Calculated properties

We ran PET-OMat-S+D3(BJ) (machine-learned potential) on a 2D slab of 2H-WSSe (3-layer stack) and found that its cleavage energy is 0.6 J/m2.
We ran PBE on tetragonal CaBe2Ge2(100) surface (space group P4/nmm) (4.0 Å thick film) and found that its average nearest-neighbor distance ⟨dNN⟩ is 2.406 Å, its extent of the slab's atomic coordinates along the surface normal is 2.419 Å and its minimum interatomic distance is 2.234 Å.
When a neutral N vacancy (site 3 of 3) in Ti3Hf2C2N3 (space group R3m) (40-atom cell, from the pure elements) is calculated with MACE-MPA-0 (machine-learned potential), the formation enthalpy is 3.3 eV.
We ran PBE on a selenium-on-phosphorus substitution in rhombohedral K4ZnP2 (space group R-3m) (1 out of 8) and found that its computed largest gap near EF is 0.820 eV and its computed electronic gap between occupied and empty levels is 0.000 eV.
We ran PBE on an arsenic-on-selenium substitution in tetragonal ordered PbS0.75Se0.25 (space group I4/mmm) (1 out of 4) and found that its a is 6.047 Å, its cell parameter along the c axis is 12.07 Å, its average bond length at the dopant site (6 nearest neighbors) is 2.985 Å and its relative variation of the volume per atom is -1.137 %.
When a 2D slab of trigonal hafnium ditelluride (space group P-3m1) (2-layer stack) is calculated with vdW-DF-cx, the vacuum work function is 4.9 eV.
We ran PBE on Hf2Zr2Si4Se3S (space group I4mm) and found that its average volume per atom is 18 Å^3/atom.
When F substituting for O (next to 1 Hf and 1 Zr) in Ba2HfZrO6 (space group P4/mmm) (16.7% F) is calculated with PBEsol (remark: doubtful), the total spin moment per cell is 0.336 Bohr magnetons and the maximum spin magnetic moment on a single atom is 0.082 Bohr magnetons.
When a neutral Zn vacancy in zinc-blende ZnS (space group F-43m) (32-atom cell, S-rich) is calculated with SevenNet-0 (machine-learned potential), the formation enthalpy is 1.6 eV.
When α-quartz GeO2 (space group P3121) is calculated with MACE-MPA-0 (machine-learned potential), the average volume per atom is 14 Å^3/atom. When GeO2 (P3121) is measured, the volume is 13.54 Å³/atom (298 K, diffraction).
We ran PBE+D3(BJ) on NbWMo2S8 (space group Pmm2) and found that its E_mix (ref. WMoS4 and NbMoS4, both Pmma) is 1.332 meV atom⁻¹.
When KLiNb2O6 (space group R3) is calculated with PBEsol, the D_calc is 4.401 g cm⁻³, the average nearest-neighbor distance ⟨dNN⟩ is 1.981 Å, the average nearest-neighbor distance around Li (CN = 6) is 2.350 Å and the average nearest-neighbor distance around K (CN = 6) is 2.683 Å.
When rhombohedral In2NSb(11-20) surface (space group R3m) (5.8 Å thick film) is calculated with RPBE, the computed energy band gap is 0.0 eV.
When the (0001) surface of Mn3Pt (space group P63/mmc) (7.9 Å film) is calculated with PBE (remark: doubtful), the density of states at the Fermi energy is 0.522 states/eV per atom.
We ran PBEsol on a neutral oxygen-site vacancy (next to 1 Cu and 3 Ga) in trigonal Cu2InGaO4 (space group P-3m1) (32 atoms/cell) and found that its average outward relaxation of the first-neighbor shell around the defect is -0.085 Å and its maximum atomic displacement in the host lattice is 0.495 Å.
We ran PBE on rock salt niobium carbide (space group Fm-3m) and found that its average DOS within approximately ±0.2 eV of the Fermi level is 0.361 states/eV per atom and its mean magnitude of the group velocity on the Fermi surface is 8.148 10⁵ m/s.